Pd2RuY4 (space group R-3m) by DFT (r2SCAN) -> E_f -0.6 eV/atom
H2O4TbY (space group Pm) by hybrid DFT (HSE06) (remark: 4f levels left out) -> calculated minimum direct band gap 5.76 eV
AgLa2Zr (space group P4/mmm) by DFT (r2SCAN) -> ε2 at 0.5 eV excluding the intraband (Drude) term 76, ε2 at 0.75 eV excluding the intraband (Drude) term 57, ε2 at 1 eV excluding the intraband (Drude) term 45, ε2 at 1.25 eV excluding the intraband (Drude) term 41, ε2 at 1.5 eV excluding the intraband (Drude) term 38, ε2 at 2 eV excluding the intraband (Drude) term 18
AsAu2Te (space group Cm) by r2SCAN+rVV10 -> CIE 1976 lightness 72, a* (CIELAB colour) -1, yellowness (b*) -1, C*ab 1
F5Tl2V (space group C2/c) by hybrid DFT (HSE06) -> magnitude of the largest V magnetic moment within atomic spheres 1.53 μ_B
C11H12N4O8Zn2 (space group P-1) by r2SCAN+rVV10 -> E_f -0.6 eV/atom
SnTe2 (space group I4/mmm) by r2SCAN+rVV10 -> centroid of the occupied Te 5p PDOS (EF = 0) -2.54 eV
MoRuB (space group Pnma) by DFT (r2SCAN) -> B0 305 GPa
In3PdY (space group Pnma) by DFT (r2SCAN) -> Y 4d PDOS per atom integrated over occupied states 2.0, centroid of the occupied Y 4d PDOS (EF = 0) -1.98 eV, Pd 4d PDOS per atom integrated over occupied states 9.3, centroid of the occupied Pd 4d PDOS (EF = 0) -3.52 eV, In 5s PDOS per atom integrated over occupied states 1.1, centroid of the occupied In 5s PDOS (EF = 0) -5.85 eV
Ca2GaPt2Zn3 (space group Cm) by DFT (r2SCAN) -> B0 54 GPa
O12Pa3Sr5 (space group P-62m) by DFT (r2SCAN) -> average Bader volume of Sr 16.9 Å^3, average Bader volume of Pa 16.6 Å^3, average Bader volume of O 15.6 Å^3
B2Mn (space group Immm) by DFT (r2SCAN) -> E_f -0.2 eV/atom [lab value: B2Mn (P6/mmm): formation enthalpy -63.4 kJ/mol (at 298 K, by high-temperature solution calorimetry)]
B2ClO4Pr (space group P-1) by DFT (r2SCAN) -> modulus of elasticity in shear 38.9 GPa, Young's modulus (Y) 101 GPa, Poisson ratio 0.30, ρ 4.10 g cm⁻³, bulk modulus 76.5 GPa, universal anisotropic index 3.1
C15H14N4O4 (space group P-1) by r2SCAN+rVV10 -> C 2p PDOS per atom integrated over occupied states 2.8, occupied C 2p band centre relative to the VBM -4.78 eV, H 1s PDOS per atom integrated over occupied states 0.7, occupied H 1s band centre relative to the VBM -5.62 eV, O 2p PDOS per atom integrated over occupied states 4.4, occupied O 2p band centre relative to the VBM -3.88 eV
Cu3RhSr2 (space group Fmmm) by DFT (r2SCAN) -> average Bader charge of Sr 1.36 e, average Bader charge of Rh -1.14 e, average Bader charge of Cu -0.52 e
CeNaO4Ti (space group P4/nmm) by r2SCAN+U shifted to the HSE06 gap -> ordinary-ray index of refraction at a wavelength of 589 nm 2.15, refractive index nc at 589 nm 2.07